Task: estimate the PBEsol result for γ-magnesium hydride in Pbcn (+0.8% uniaxial strain along [010]).
Answer: conduction-band effective mass 0.51 m0

Task: estimate the r2SCAN+D3(BJ) result for Ta2Te3 in C2/m (+1% biaxial strain in the (001) plane).
Answer: cell length a 14.75 Å, cell parameter along the b axis 3.551 Å, length of lattice vector c 12.26 Å, density 9.239 g/cm3, average nearest-neighbor distance 2.801 Å and minimum distance from Te to its nearest neighbors 2.772 Å
Experiment gives Ta2Te3 (C2/m) b = 3.5, c = 12.237 Å (powder, Guinier X-ray diffraction, on the paper's own axes).

Task: estimate the r2SCAN result for AlGa₄InN₆ in P3.
Answer: atomic volume 12 A^3/atom

Task: estimate the LDA result for Sn₂LaBaO₆ in P4/mmm.
Answer: computed VBM–CBM gap 0.0 eV